{"formula": "ordered LiTa0.5Nb0.5O3", "sg": "R3, No. 146", "case": "under biaxial strain of +1% in the (0001) plane", "xc": "DFT (PBE)", "lattice parameter a [Å]": 5.241, "length of lattice vector c [Å]": 13.88, "calculated density [g/cm3]": 5.789, "average nearest-neighbour interatomic distance [Å]": 1.949, "minimum distance from Nb to its nearest neighbors [Å]": 1.903, "distance from Nb to its farthest first-shell neighbor [Å]": 2.126}
{"formula": "ordered Sn0.5Si0.5C", "sg": "P3m1, No. 156", "case": "under biaxial strain of -2.4% in the (0001) plane", "xc": "DFT (PBE)", "lattice parameter a [Å]": 3.268, "length of lattice vector c [Å]": 16.65, "calculated density [g/cm3]": 5.525, "average nearest-neighbour interatomic distance [Å]": 1.977, "minimum distance from Si to its nearest neighbors [Å]": 1.857, "distance from Si to its farthest first-shell neighbor [Å]": 1.983}
{"formula": "Ba2O6SnZr", "sg": "P4/mmm, No. 123", "case": "under biaxial strain of +1% in the (001) plane", "xc": "DFT (PBEsol)", "lattice parameter a [Å]": 4.216, "length of lattice vector c [Å]": 8.233, "calculated density [g/cm3]": 6.587, "average nearest-neighbour interatomic distance [Å]": 2.249, "minimum distance from Sn to its nearest neighbors [Å]": 2.040, "distance from Sn to its farthest first-shell neighbor [Å]": 2.108}
{"formula": "MoN", "sg": "P6_3/mmc, No. 194", "case": "under biaxial strain of +3% in the (0001) plane", "xc": "DFT (PBE)", "lattice parameter a [Å]": 2.944, "length of lattice vector c [Å]": 11.21, "calculated density [g/cm3]": 8.683, "average nearest-neighbour interatomic distance [Å]": 2.189, "minimum distance from Mo to its nearest neighbors [Å]": 2.175, "distance from Mo to its farthest first-shell neighbor [Å]": 2.230, "experimental value": "unstrained MoN (hexagonal): density 9.18 g/cm³ (theoretical (full) density)"}
{"formula": "ordered MgTe0.25Se0.75", "sg": "R3m, No. 160", "case": "under biaxial strain of -1% in the (0001) plane", "xc": "DFT (PBE)", "lattice parameter a [Å]": 4.283, "length of lattice vector c [Å]": 42.81, "calculated density [g/cm3]": 3.382, "average nearest-neighbour interatomic distance [Å]": 2.614, "minimum distance from Se to its nearest neighbors [Å]": 2.593, "distance from Se to its farthest first-shell neighbor [Å]": 2.612}
{"formula": "chalcopyrite CuGaSe2", "sg": "I-42d", "xc": "DFT (PBE)", "lattice parameter a [Å]": 5.673, "length of lattice vector c [Å]": 11.26, "calculated density [g/cm3]": 5.338, "average nearest-neighbour interatomic distance [Å]": 2.440, "minimum distance from Ga to its nearest neighbors [Å]": 2.471, "distance from Ga to its farthest first-shell neighbor [Å]": 2.471, "experimental value": "a = 5.6 Å (experimental value quoted from Hahn et al.), density 5.56 g/cm³ (chalcopyrite)"}
{"formula": "CaMn5O8", "sg": "C2", "xc": "PBE+U", "lattice parameter a [Å]": 8.386, "cell length b [Å]": 8.272, "length of lattice vector c [Å]": 6.520, "lattice angle β of the conventional cell [°]": 129.9}
{"formula": "GaPbV6", "sg": "Pm-3, No. 200", "xc": "DFT (PBE)", "lattice parameter a [Å]": 4.921, "calculated density [g/cm3]": 8.116, "average nearest-neighbour interatomic distance [Å]": 2.418}